Calculated properties

r²SCAN gives GaNi$_{2}$Ta (Fm$\bar{3}$m, No. 225) an incompressibility of 214 GPa. GGA-PBE gives BaPtF6 (R-3) an average volume per atom of 15.3 A^3/atom. r²SCAN predicts that SrAl2Ge2 (P-3m1) has an E$_{f}$ of -0.49 eV per atom. GGA-PBE gives tetragonal cesium perrhenate (I4$_{1}$/a, No. 88) (spin-unpolarized) an average volume per atom of 23.0 A^3/atom. r²SCAN predicts that Fe$_{5}$Sn$_{3}$ (Cmcm, No. 63) has an average volume per atom of 15.5 A^3/atom. DD-RSH-CAM with spin-orbit coupling gives BaPRbS$_{4}$ (Pnma, No. 62) a calculated excess of the smallest direct bandgap over the fundamental bandgap at the DD-RSH-CAM level of 0.03 eV. r²SCAN predicts that Sb$_{3}$SnZr$_{5}$ (P6$_{3}$/mcm, No. 193) has an average volume per atom of 22.1 A^3/atom. r²SCAN+U gives Cl$_{6}$SrV$_{2}$ (P$\bar{3}$1m, No. 162) a magnetic moment of 0.00 μ_B/atom. r²SCAN gives Ba2YbSbO6 (Fm-3m, #225) an average volume per atom of 14.7 A^3/atom. Experimentally, it has a volume of 14.65 Å³/atom (diffraction). r²SCAN gives LiPb (R-3m) a magnetic moment of 0.00 μ_B/atom. HSE gives lithium superoxide (R$\bar{3}$m, No. 166) a calculated VBM–CBM gap of 0.00 eV. r²SCAN predicts that B$_{4}$ReW (P$\bar{6}$m2, No. 187) has a calculated VBM–CBM gap of 0.00 eV. GGA-PBE predicts that BeF$_{3}$H (P2$_{1}$2$_{1}$2$_{1}$, No. 19) has an average volume per atom of 14.8 A^3/atom. GGA-PBEsol predicts that Cu$_{9}$Li$_{5}$S$_{9}$ (P3m1, No. 156) has an average volume per atom of 14.9 A^3/atom. r²SCAN gives Cu$_{2}$EuNi$_{3}$ (P6/mmm, No. 191) a calculated VBM–CBM gap of 0.00 eV. HSE gives Li$_{7}$N$_{4}$Nb (I$\bar{4}$2m, No. 121) a calculated VBM–CBM gap of 4.37 eV. r²SCAN gives SSeZr (P3m1, No. 156) a magnetic moment of 0.00 μ_B/atom. r²SCAN+rVV10 gives BrPdTe (P2$_{1}$/m, No. 11) a magnetic moment of 0.00 μ_B/atom. r²SCAN gives B$_{4}$O$_{8}$Si (R3, No. 146) an average volume per atom of 20.9 A^3/atom. r²SCAN+rVV10 gives K2Co(CO3)2 (C2/m) a theoretical density of 3.31 g cm⁻³, an E$_{compound}$ − E$_{competing}$ phases of 6 meV per atom and an energy of cohesion of 5.29 eV per atom. GGA-PBE gives calcium gadolinium aluminate (C2/m, No. 12) a magnetic energy difference ΔE = E$_{other}$ − E$_{FM}$ (lowest-energy other order) of -3 meV per magnetic atom. r²SCAN gives AsCoRh (Pnma, No. 62) an average volume per atom of 12.9 A^3/atom. Experiment gives AsCoRh (Pnma) a volume of 12.99 Å³/atom (diffraction). r²SCAN predicts that CCl$_{2}$Cr$_{2}$ (P$\bar{3}$m1, No. 164) has a max. atomic moment of 2.39 μB and a saturation magnetization of 0.00 T. r²SCAN+rVV10 gives Ba$_{3}$O$_{9}$Zr$_{2}$ (Immm, No. 71) an average volume per atom of 14.6 A^3/atom. r²SCAN+U, with Yb³⁺ and U = 5 eV predicts that YbSbO4 (P2/c, #13) (U: 5, valence: 3) has an energy gap E$_{g}$ including the 4f states at the r2SCAN+U level of 3.15 eV. r²SCAN+U fit to orders, Monte Carlo gives cobalt ferrite (Imma, No. 74) (transition: Curie) a Curie temperature from energy mapping of 715 K. Measurements on CoFe2O4 (Fd-3m) find a Curie temperature of 510 °C (single crystal, grown from melt, magnetization vs temperature). GW (G0W0@r²SCAN) predicts that Te7SCl2 (Cm) (start: r²SCAN) has a calculated VBM–CBM gap of 1.51 eV. r²SCAN predicts that CdPdSm (P$\bar{6}$2m, No. 189) has an average volume per atom of 22.3 A^3/atom. r²SCAN gives Ca2VN3 (Cmcm) a magnetic moment of 0.00 μ_B/atom. r²SCAN gives MgO$_{6}$Pb$_{2}$Te (R$\bar{3}$, No. 148) an average volume per atom of 12.8 A^3/atom. In the lab, MgO6Pb2Te (Fm-3m) shows a volume of 12.72 Å³/atom (diffraction). HSE gives In$_{2}$NaRbTe$_{4}$ (P4/nbm, No. 125) a calculated smallest direct band-gap energy E$_{g}$,dir of 1.67 eV. GGA-PBE gives CuLiMnS$_{2}$ (P$\bar{4}$m2, No. 115) an average volume per atom of 18.0 A^3/atom.